{"formula": "W2CAl", "sg": "No. 166", "xc": "PET-OMAD-S (machine-learned potential)", "V/N [A^3/atom]": 13.1}
{"formula": "Sc4AlInN6", "sg": "No. 12", "case": "-1% uniaxial strain parallel to [010]", "xc": "PET-OMAD-S (machine-learned potential)", "V/N [A^3/atom]": 10.9}
{"formula": "V5B2Si", "sg": "No. 140", "case": "+2% uniaxial strain parallel to [110]", "xc": "r2SCAN meta-GGA", "V/N [A^3/atom]": 11.2, "lab value": "unstrained V5B2Si (I4/mcm): volume 11.38 Å³/atom (diffraction)"}
{"formula": "SnSi5C6", "sg": "No. 156", "case": "+1.6% uniaxial strain parallel to [0001]", "xc": "GFN1-xTB (tight binding)", "V/N [A^3/atom]": 11.7}
{"formula": "W4Mo3N7", "sg": "No. 187", "case": "ordered P-6m2 structure with 14% unlike-atom pairs", "xc": "DFT (PBEsol)", "V/N [A^3/atom]": 10.0}
{"formula": "In5N2As3", "sg": "No. 160", "case": "+0.8% uniaxial strain parallel to [0001]", "xc": "r2SCAN meta-GGA", "V/N [A^3/atom]": 23.0}
{"formula": "Ta2W3C2N3", "sg": "No. 6", "xc": "TPSS", "V/N [A^3/atom]": 10.6}
{"formula": "MnSiN2", "sg": "No. 33", "xc": "r2SCAN meta-GGA", "V/N [A^3/atom]": 10.7, "lab value": "volume 10.83 Å³/atom (diffraction)"}
{"formula": "HfZr2TiO8", "sg": "Cm", "case": "-0.75% biaxial strain in the (010) plane", "xc": "DFT (PBEsol)", "V/N [A^3/atom]": 13.3}
{"formula": "PbGeC2", "sg": "No. 115", "xc": "r2SCAN meta-GGA", "V/N [A^3/atom]": 14.9}
{"formula": "TiMoN2", "sg": "P-6m2", "xc": "SCAN", "V/N [A^3/atom]": 9.8}
{"formula": "TiSiO4", "sg": "No. 173", "case": "P = 12 GPa", "xc": "PET-OMAD-S+D3(BJ) (machine-learned potential)", "V/N [A^3/atom]": 14.3}
{"formula": "ordered Ta0.5Nb0.5Sb", "sg": "No. 44", "xc": "PET-MAD-S 1.6 (machine-learned potential)", "V/N [A^3/atom]": 21.4}
{"formula": "Pb3Sn2S2Se3", "sg": "No. 166", "case": "+3% (10-10) biaxial strain", "xc": "PET-MAD-S 1.6 (machine-learned potential)", "V/N [A^3/atom]": 28.4}
{"formula": "LiCaN", "sg": "No. 62", "xc": "PET-OMat-S (machine-learned potential)", "V/N [A^3/atom]": 14.4}
{"formula": "TaNb3C4", "sg": "Pmm2", "xc": "DFT (PBEsol)", "V/N [A^3/atom]": 11.3}